DFT results

Task: estimate the derived from the RPA on formation and cohesion (on r2SCAN's orbitals) result for MgSn(BO3)2 (space group R-3).
Answer: RPA formation energy per O atom -4.29 eV

Task: estimate the r2SCAN+rVV10 result for the (11-20) facet of CdAlSbTe (space group R3m, #160).
Answer: γ$_{surf}$ 0.53 J m⁻²

Q: What does r²SCAN give for ScMn$_{2}$Ga$_{5}$ (space group I4/mmm, #139)?
A: The B$_{0}$ is 88 GPa.

Q: What does r²SCAN give for Y$_{3}$Ni$_{2}$Ga$_{7}$ (space group Cmmm, #65)?
A: The rigidity modulus is 56 GPa and the tensile modulus is 140 GPa.

Q: What does r2SCAN+DMFT at 600 K with a fixed double counting give for SrFe$_{2}$Si$_{2}$ (space group I4/mmm, #139)?
A: The magnetic-ion character at the poorer band edge in DMFT, set to 0 if gapless or if a wide band determines the gap is 0.00 % and the DMFT lasting moment m averaged over the Fe sites is 0.86 μ_B.

Task: estimate the r²SCAN result for the (0001) facet of mazorite (Ba$_{3}$(PO$_{4}$)$_{2}$).
Answer: γ$_{surf}$ 0.43 J m⁻²

Q: What does r²SCAN give for Ba$_{2}$CaSeO$_{6}$ (space group Fm-3m, #225)?
A: The B$_{0}$ is 123 GPa.

Task: estimate the r2SCAN+rVV10 result for rock salt ScAs.
Answer: crystallographic density D$_{x}$ 4.90 g cm⁻³, E$_{hull}$ (compound itself excluded from the hull) -405 meV/atom, crystal binding energy relative to isolated atoms 5.25 eV per atom and electronic DOS g(E$_{F}$) 0.11 per eV per atom
Experiment gives it a cohesive energy of 945 kJ/mol (heats of formation).

Q: What does r2SCAN+rVV10 give for Hg$_{2}$ZnS$_{3}$ (space group Cmc2$_{1}$, #36)?
A: The crystallographic density D$_{x}$ is 6.70 g cm⁻³, the E$_{hull}$ (compound itself excluded from the hull) is 32 meV/atom and the crystal binding energy relative to isolated atoms is 2.52 eV per atom.

Q: What does r²SCAN give for Mg$_{2}$NbN$_{3}$ (space group C2/c, #15)?
A: The V/N is 12.2 Å3/atom.

Q: What does r2SCAN with spin-orbit coupling in second variation give for ScFe$_{3}$B$_{2}$ (space group P6/mmm, #191)?
A: The r2SCAN orbital moment on the atom with the largest magnetic moment is 0.046 μ_B.

Q: What does the RPA on the volume (on r2SCAN's orbitals) give for MgAl$_{2}$SiN$_{4}$ (space group I-42m, #121)?
A: The V$_{0}$ (RPA) is 10.59 Å3/atom.

Task: estimate the r²SCAN result for LiCu$_{2}$PS$_{4}$ (space group I-42m, #121).
Answer: heat of formation -0.61 eV per atom

Task: estimate the an optimally tuned hybrid (PBE-based) result for MgAl$_{10}$O$_{16}$ (space group R3m, #160).
Answer: tuned fraction of short-range exact exchange 36.9 % and spread of the Wannier function used for tuning 0.82 Å²

Task: estimate the PET-MAD, on structures that it relaxed and DFT didn't result for the (001) facet of YRh$_{2}$Si$_{2}$ (space group I4/mmm, #139) (remark: on the Y side of (001), next to Si and Y).
Answer: energy barrier for dissociating gaseous H$_{2}$ on the surface from a machine learning force field (MLFF), with structures optimised by the same model 0.09 eV, energy barrier for H$_{2}$(ads) dissociation from a machine learning force field (MLFF), with structures optimised by the same model 0.17 eV, energy of the H$_{2}$ dissociation transition state, optimised and evaluated with a machine-learned interatomic potential 0.09 eV and MLIP energy of adjacent coadsorbed H$_{2}$ fragments (MLIP-relaxed structures) -0.46 eV

Q: What does r²SCAN give for ScIrO$_{4}$ (space group P2$_{1}$/c, #14)?
A: The maximum atomic magnetic moment μ$_{max}$ is 0.68 μ_B, the magnetization is 0.00 T and the FM stabilisation energy against the most favourable competing order is -47 meV per magnetic atom.

Q: What does r²SCAN give for ZrPd$_{15}$In$_{4}$ (space group P4/mmm, #123)?
A: The calculated E$_{g}$ is 0.00 eV.

Q: What does r²SCAN give for Li2Pd6B (space group P4/mmm)?
A: The B$_{0}$ is 131 GPa.

Q: What does the RPA on the volume (on r2SCAN's orbitals) give for SrCu$_{2}$Ga (space group R-3m, #166)?
A: The V$_{0}$ (RPA) is 20.62 Å3/atom.
As measured, SrCu2Ga (R-3m) has a volume of 20.96 Å³/atom (diffraction).

Q: What does r²SCAN give for the (010) facet of Ca$_{3}$LaCr$_{2}$Ti$_{2}$O$_{12}$ (space group P1, #1)?
A: The γ$_{surf}$ is 1.31 J m⁻².

Q: What does G0W0@r2SCAN give for C$_{15}$H$_{14}$ON$_{2}$ (space group P-1, #2)?
A: The calculated smallest vertical QP gap minus fundamental QP gap (G₀W₀ without e–h interaction) is 0.00 eV.

Task: estimate the revTPSS result for Zr$_{3}$Si$_{2}$ (space group P4/mbm, #127).
Answer: crystallographic density D$_{x}$ 5.97 g cm⁻³ and electronic DOS g(E$_{F}$) 0.80 per eV per atom
Measurements on it find a density of 5.86 g/cm³ (D5_a tetragonal).

Task: estimate the r²SCAN result for ZrMoO$_{5}$ (space group C2/c, #15).
Answer: heat of formation -2.72 eV per atom

Task: estimate the r²SCAN result for Y2NiRu3 (space group R-3m).
Answer: crystallographic density D$_{x}$ 8.79 g cm⁻³, E$_{hull}$ (compound itself excluded from the hull) -7 meV/atom, crystal binding energy relative to isolated atoms 5.64 eV per atom and electronic DOS g(E$_{F}$) 0.49 per eV per atom